{"compound": "rhombohedral lanthanum aluminum oxide La3AlO6", "space_group": "R-3", "system": "P = 9 GPa", "method": "DFT (r2SCAN)", "directional harmonic mean hole mass ⟨1/mh*⟩⁻¹ [m_e]": 1.319}
{"compound": "orthorhombic scandium digermanide (ScGe2)", "space_group": "Cmcm", "method": "DFT-PBEsol", "DOS within ~0.2 eV of EF [states/eV per atom]": 0.381}
{"compound": "orthorhombic terbium copper carbide TbCuC2", "space_group": "Amm2", "method": "SevenNet-0 (machine-learned potential)", "volume per atom [Å³ per atom]": 12.8}
{"compound": "NiCoAl4", "space_group": "P3m1", "method": "DFT-PBEsol", "589 nm reflectivity [%]": 60.48, "real part of the complex refractive index at 589 nm": 2.721, "imaginary part of the refractive index at 589 nm": 3.701, "real part of the complex refractive index at 193 nm": 0.711, "imaginary part of the refractive index at 193 nm": 2.237}
{"compound": "rhombohedral intermetallic Ru3Ir2Ni2", "space_group": "R-3m", "method": "MACE-MPA-0 (machine-learned potential)", "bulk elastic modulus [GPa]": 281}
{"compound": "orthorhombic intermetallic BaMgAg2Al", "space_group": "F222", "system": "F222 ordering", "method": "N12", "DOS within ~0.4 eV of EF [states/eV per atom]": 0.574}
{"compound": "Sc6Ni2Ru3", "space_group": "Immm", "method": "SOGGA", "volume per atom [Å³ per atom]": 16.8}
{"compound": "monoclinic lanthanum ruthenium germanide La3Ru2Ge3", "space_group": "C2/m", "system": "+1% biaxial strain parallel to (010)", "method": "DFT (r2SCAN)", "DOS within ~0.2 eV of EF [states/eV per atom]": 0.457, "E_strain [meV per atom]": 1.841, "mean biaxial stress (tension positive) [GPa]": 1.227}
{"compound": "tetragonal silver copper tin sulfide Ag2CuSnS4", "space_group": "I-42m", "method": "DFT (r2SCAN)", "calculated E_gap [eV]": 0.00}
{"compound": "monoclinic ZrTi2GeO8", "space_group": "Cm", "system": "P = 5 GPa", "method": "HSEsol", "calculated Eg^dir [eV]": 4.519}
{"compound": "CH4N2O", "space_group": "P21212", "system": "at 2 GPa", "method": "TASK", "directional harmonic mean hole mass ⟨1/mh*⟩⁻¹ [m_e]": 3.990}
{"compound": "tetragonal uranium copper silicide UCu2Si2", "space_group": "I4/mmm", "method": "DFT-PBEsol", "C13 [GPa]": 114.5, "C33 [GPa]": 216.3, "C44 [GPa]": 89.53, "maximum local spin moment [μ_B]": 1.900, "Poisson's ratio (Voigt–Reuss–Hill average)": 0.271, "polycrystalline longitudinal sound velocity [km s⁻¹]": 5.190, "experimental value": "ordered moment = 2 μB (for U, neutron powder diffraction)"}
{"compound": "monoclinic Pd8Si2Bi", "space_group": "C2/m", "method": "optB88-vdW", "remark": "doubtful: it includes the strain energy of another functional's geometry", "formation energy [eV per atom]": -0.44}
{"compound": "WCoNi2Al4", "space_group": "P4/mmm", "method": "HSEsol", "calculated E_gap [eV]": 0.00}
{"compound": "HfNbS3Te", "space_group": "P3m1", "system": "-0.75% uniaxial strain along [1-100]", "method": "rev-vdW-DF2", "E_strain [meV per atom]": 0.346, "uniaxial stress (+ tensile, − compressive) [GPa]": -0.599}
{"compound": "Ba2CoZnO2S2", "space_group": "P3m1", "method": "DFT (r2SCAN)", "volume per atom [Å³ per atom]": 21.1}
{"compound": "rhombohedral copper chromium chloride Cu2CrCl6", "space_group": "R3", "method": "rev-vdW-DF2", "DOS within ~0.2 eV of EF [states/eV per atom]": 0.827, "spin polarization around the Fermi energy [%]": 90.57, "maximum local spin moment [μ_B]": 2.565}
{"compound": "trigonal intermetallic Ni2RhAl3", "space_group": "P3m1", "method": "hybrid DFT (HSE06)", "calculated E_gap [eV]": 0.00}
{"compound": "triclinic C16H22N2O4S", "space_group": "P1", "system": "P = 2 GPa", "method": "r2SCAN+D3(BJ)", "directional harmonic mean hole mass ⟨1/mh*⟩⁻¹ [m_e]": 1.042}
{"compound": "tetragonal intermetallic CoRhNi10", "space_group": "I4/mmm", "system": "[001]–[110] shear strain: +0.75%", "method": "DFT-PBEsol", "net magnetic moment μ [μ_B/atom]": 0.75}
{"compound": "GaAs", "space_group": "P63/mmc", "method": "BLYP", "bulk elastic modulus [GPa]": 50, "experimental value": "GaAs (zincblende, F-43m): bulk modulus = 74.8 GPa"}
{"compound": "tetragonal magnesium manganese copper nitride MgMnCu2N", "space_group": "P4/mmm", "method": "LDA+SOC", "remark": "not the ground state", "DOS within ~0.2 eV of EF [states/eV per atom]": 0.470, "maximum local spin moment [μ_B]": 2.302, "maximum absolute site-resolved orbital moment m_orb [μ_B]": 0.029}
{"compound": "monoclinic P2SSe2", "space_group": "C2/m", "system": "P = 0.5 GPa", "method": "HSE06+D3(BJ)", "calculated E_gap [eV]": 0.71}
{"compound": "orthorhombic lead tin sulfide PbSnS2", "space_group": "Amm2", "system": "+0.5% biaxial strain parallel to (001)", "method": "MS0", "calculated E_gap [eV]": 0.75, "experimental value": "unstrained PbSnS2 (Pnma): optical gap = 1.05 eV"}